Simulation summary

(101̄0) HfN surface in P6₃/mmc, 8.1 Å thin film | r²SCAN+D3(BJ) (remark: doubtful) | density of states within about 0.2 eV of the Fermi energy: 0.318 states/eV per atom
HfTi2Al4 in I4/mmm, (101) surface, 4.1 Å film | LDA | density of states within about 0.2 eV of the Fermi energy: 1.498 states/eV per atom
Sc₂Pd₅Au₅ in C2/m, neutral Pd vacancy (next to 5 Au, 4 Pd and 3 Sc), supercell of 36 atoms | PBEsol | density of states within about 0.4 eV of the Fermi energy: 0.325 states/eV per atom
Hf₂Se₃ in P2₁/m | PBEsol (remark: doubtful: it relaxed to a cell whose proportions differ from the given one's by over 8%) | density of states within about 0.4 eV of the Fermi energy: 0.468 states/eV per atom
Si3Ge5O16 in P1 | HSE06 | computed electronic band gap: 5.9 eV
(010) GeS₂ surface in Fdd2, 20.7 Å thin film | HISS | ionisation energy: 7.4 eV
Bi₂Se₂Te, I replacing Se (6-fold site) in a sheet, site fraction 1/14 | r²SCAN (remark: doubtful) | vacuum work function: 4.0 eV
TiWNiCu in P4mm, Pt replacing Cu, site fraction 1/8 | r²SCAN | density of states within about 0.4 eV of the Fermi energy: 0.740 states/eV per atom | spin polarisation near the Fermi level: 10.83 % | largest local magnetic moment (spin contribution): 0.676 μB
(001) NaSO₄ surface in P1̄, 11.5 Å thin film | HSE06 | computed electronic band gap: 6.8 eV
VMn₃Te₈, Ga replacing Mn in a sheet, site fraction 1/9 | BEEF-vdW | density of states within about 0.4 eV of the Fermi energy: 0.501 states/eV per atom | spin polarisation near the Fermi level: 38.28 % | largest local magnetic moment (spin contribution): 3.218 μB
Fe₅Co₃Pt₈ in Pm, neutral Co-on-Fe antisite (site 4 of 5), 32-atom simulation cell, with respect to the elemental phases | SOGGA11 (remark: doubtful: it includes the strain energy of another functional's geometry) | ΔEf: 0.3 eV
IrCo₂ in P6̄m2 | PBEsol (remark: not the ground state) | elastic constant C13: 141.7 GPa | elastic constant C33: 412.2 GPa | elastic constant C44: 113.8 GPa | largest local magnetic moment (spin contribution): 1.714 μB | Voigt-Reuss-Hill Poisson ratio ν_VRH: 0.278 | speed of sound (longitudinal, polycrystalline): 5.538 km/s
Zr₄TiNbN₆ in P3m1, O replacing N (site 2 of 6), site fraction 1/24 | HSE06 (remark: doubtful: it includes the strain energy of another functional's geometry) | substitution energy E_sub: -1.5 eV
Ba₂MgAu in P4/mmm | r²SCAN | unit-cell parameter a: 4.084 Å | unit-cell parameter c: 8.753 Å | theoretical density: 5.642 g/cm^3 | mean distance to the closest neighbouring atom: 3.545 Å | shortest interatomic distance: 3.461 Å
Sr3P2 in P-3m1, (10-10) surface, 8.8 Å film | HSE06 | computed Eg (direct): 0.306 eV
CsPdC₂N₂Br in I4/mmm | optPBE-vdW | hole effective mass (harmonic mean over directions): 1.044 m₀
(101̄0) K₂AgNiBr₆ surface in R3̄, 4.2 Å thin film | PBEsol | ionisation energy: 6.3 eV
ordered Ta₀.₁₂₅Nb₀.₈₇₅As₀.₂₅P₀.₇₅ in Cm, neutral P vacancy (site 1 of 6), 32-atom simulation cell, with respect to the elemental phases | r²SCAN | ΔEf: 4.4 eV
As₇P in P1 | vdW-DF2 | ΔHf: 0.0 eV atom⁻¹
ZrPd₄Al₃ in R3̄m | PET-OMat-S (machine-learned potential) | cell volume per atom: 16 Å3/atom
(010) CdSnO₃ surface in P2₁/m, 11.4 Å thin film | HSE06 | computed Eg (direct): 2.333 eV; vs experiment: bulk CdSnO3 (Pnma): band gap 3.0 eV (powder)
In5AsSb4 in Cm | MACE-MPA-0+D3(BJ) (machine-learned potential) | ΔHf: -0.1 eV atom⁻¹
SnGe₄Si in Pm | HLE17 | density of states within about 0.4 eV of the Fermi energy: 0.041 states/eV per atom
Cs₂SrMnBr₆ in P3̄m1, neutral Br interstitial, 30-atom simulation cell, with respect to the elemental phases | HSE06 (remark: doubtful: it includes the strain energy of another functional's geometry) | ΔEf: 0.6 eV
CdSe in Pmmn, P replacing Se (site 1 of 2), site fraction 1/12 | HSE06 (remark: doubtful) | net spin magnetic moment per cell: 0.000 μB | largest local magnetic moment (spin contribution): 0.000 μB
RbAgSe₃ in C2/c | HSE06 | computed widest band gap in the vicinity of the Fermi level: 1.282 eV | computed HOMO-LUMO gap: 1.282 eV
Ca₄GeTeSe₄ in I4/m | PBEsol | computed electronic band gap: 1.3 eV
TiGa₃O₆ in R3 | r²SCAN | ΔHf: -2.3 eV atom⁻¹
Y2Pd6Sb3 in P31m, In substituting for Sb, 1 in 9 | HSE06 | density of states within about 0.4 eV of the Fermi energy: 0.341 states/eV per atom
ordered Sr₀.₅Ca₀.₅SO₄ in P3̄m1, Cl replacing O (1-fold site), site fraction 1/24 | r²SCAN | substitution energy E_sub: 3.0 eV
Sb₃AsS₆ in Pmc2₁, 2D sheet, 2L | LDA | computed Eg (direct): 0.915 eV
rock salt CaO, Sn replacing Ca, site fraction 1/16 | r²SCAN | unit-cell parameter a: 4.817 Å | mean distance between the dopant and its 6 nearest neighbours: 2.493 Å | ΔV/V (per-atom volumes): 1.401 %